{"compound": "MnCo₃", "space_group": "R3̄m, rhombohedral", "system": "-1.5% equibiaxial strain in (0001), other strain components zero", "method": "DFT (PBEsol)", "net magnetic moment μ [μB/atom]": 1.92, "experimental value": "unstrained Co0.75Mn0.25 (alloy, Fm-3m): saturation moment per atom = 0.5 μB (magnetisation)"}
{"compound": "CdCo₅O₆", "space_group": "P3m1, trigonal", "system": "pressurized to 8 GPa", "method": "DFT (PBE)", "remark": "doubtful", "net magnetic moment μ [μB/atom]": 1.20}